Simulation summary

CaCdBe6S8 in P-42m, tetragonal / MACE-MPA-0 (machine-learned potential) / cell volume per atom: 17.7 Å³/atom
WSiC2 in R3m, rhombohedral / r²SCAN+rVV10 / electronic DOS in a window of about ±0.2 eV centered on the Fermi energy: 0.389 states/eV per atom / mean magnitude of the group velocity on the Fermi surface: 3.461 10⁵ m/s
Li4ScNbN4 in P2/m / DFT-PBEsol / calculated minimum vertical band gap: 0.990 eV
Cd2SSe in P-4m2, -3% biaxial strain in the (001) plane / vdW-DF-cx / min. optical phonon freq. at Γ (imag. as negative): 33.64 cm-1
AlB2Sb3 in P-6m2, hexagonal / PBE+D3(BJ) / ρ: 5.242 g cm⁻³ / mean distance to the closest neighbouring atom: 2.238 Å / unit-cell edge length a: 3.698 Å / c-axis lattice parameter: 22.14 Å / mean Sb-site bond distance (CN = 3): 2.367 Å
Ni4Cu5Sn3 in P3m1, trigonal / DFT-PBEsol / ΔHf: -0.11 eV per atom
ordered MgS0.5Se0.5 in R-3m, rhombohedral, +2.4% (11-20) biaxial strain, out-of-plane dimension fixed / HSE06@PBE / calculated minimum vertical band gap: 3.361 eV
NiO in P63mc, on the lattice of ZnO / PET-OMat-S (machine-learned potential) / min. optical phonon freq. at Γ (imag. as negative): -26.02 cm-1
TaW2CN2 in P-6m2, hexagonal / DFT-PBEsol / cell volume per atom: 10.3 Å³/atom
Hf2ZrAl in Pmm2, +0.8% biaxial strain in the (010) plane / DFT-r2SCAN / electronic DOS in a window of about ±0.2 eV centered on the Fermi energy: 0.786 states/eV per atom / mean magnitude of the group velocity on the Fermi surface: 2.897 10⁵ m/s
Sr2SnTiO6 in I4/m, tetragonal / DFT-PBEsol / min. optical phonon freq. at Γ (imag. as negative): -40.74 cm-1 / average high-frequency dielectric constant: 4.983 / polarization-averaged long-wavelength refractive index: 2.232 / optical birefringence (extraordinary minus ordinary): 0.018
zinc-blende SiGe in F-43m / PW91 / longitudinal sound velocity vl (polycrystalline): 6.243 km s⁻¹ / transverse wave speed cT in a polycrystalline solid: 3.807 km s⁻¹ / elastic Debye temperature θD: 445.9 K
α-Si3N4 / PBE0@PBE / calculated electronic band gap: 6.80 eV [experiment: optical gap = 5.6 eV (powder, diffuse reflectance edge)]
L12 Fe3Pd / DFT-r2SCAN (remark: doubtful: it includes the strain energy of another functional's geometry) / ΔHf: 0.01 eV per atom
InGa2AlSb4 in Pmm2 / DFT-r2SCAN / cell volume per atom: 30.5 Å³/atom
Pd2NiPtGe4 in Pm, monoclinic / SCAN / electronic DOS in a window of about ±0.2 eV centered on the Fermi energy: 0.298 states/eV per atom
TaNb2CN2 in P-6m2, hexagonal / DFT-PBEsol / ΔHf: -1.02 eV per atom
OsPAs in Pmn21, orthorhombic / PET-MAD-S 1.6 (machine-learned potential) / cell volume per atom: 16.0 Å³/atom
GaAl2PAs2 in Cm, monoclinic, -1.5% equibiaxial strain in (001) / DFT-PBE / cell volume per atom: 22.2 Å³/atom
RbTlO in P4/nmm, tetragonal / PBE0@PBE / calculated minimum vertical band gap: 2.533 eV
Ir / DFT-PBE / electronic DOS in a window of about ±0.2 eV centered on the Fermi energy: 0.941 states/eV per atom / mean magnitude of the group velocity on the Fermi surface: 7.743 10⁵ m/s / arithmetic mean of the Voigt and Reuss shear moduli: 223.4 GPa / E_Hill: 552.7 GPa / C11: 587.1 GPa / C12: 231.3 GPa [experiment: shear modulus = 210 GPa (fcc), Young's modulus = 538 GPa (293 K), C11 = 600 GPa (fcc, single crystal, 298 K), C12 = 242 GPa (single crystal, 300 K)]
CaNb5VO16 in Amm2, orthorhombic / PBE+U / unit-cell edge length a: 3.841 Å / lattice parameter b: 10.57 Å / c-axis lattice parameter: 14.69 Å
ordered Ga0.5Al0.5As0.875Sb0.125 in Pm, monoclinic, -1% axial strain in the [001] direction / DFT-PBEsol / cell volume per atom: 23.4 Å³/atom
CoPtGeSi in Pm / MACE-MPA-0 (machine-learned potential) / arithmetic mean of the Voigt and Reuss shear moduli: 73.82 GPa / E_Hill: 193.7 GPa
hexagonal NiSe / DFT-PBEsol / cell volume per atom: 14.8 Å³/atom [experiment: volume = 15.51 Å³/atom (diffraction)]
Fe2Co3Ni3 in P4mm, tetragonal, +3% equibiaxial strain in (001) / EAM (force field) / cell volume per atom: 11.2 Å³/atom
CSi3 in R3m / MACE-MPA-0 (machine-learned potential) / ΔHf: 0.24 eV per atom
KLaTi2O6 in Pmm2, orthorhombic / DFT-PBEsol / calculated electronic band gap: 2.12 eV
Cr2Te3 in R-3, rhombohedral / PET-OMat-S (machine-learned potential) / C44: 32.04 GPa / Poisson's ratio (Hill): 0.190 / longitudinal sound velocity vl (polycrystalline): 3.297 km s⁻¹ / transverse wave speed cT in a polycrystalline solid: 2.040 km s⁻¹ / elastic Debye temperature θD: 228.0 K
Mg2Cd2SeTe3 in Fmm2, +2.4% biaxial strain in the (001) plane, other dimensions held / DFT-PBEsol (remark: doubtful) / ε(0): 10.1
HfZrS3Se, sheet / DFT-r2SCAN (remark: doubtful: it includes the strain energy of another functional's geometry) / ΔHf: -1.73 eV per atom
Li2TiGeO5 in P4/nmm, at 5 GPa / DFT-PBEsol / (V − V0)/V0: -4.807 %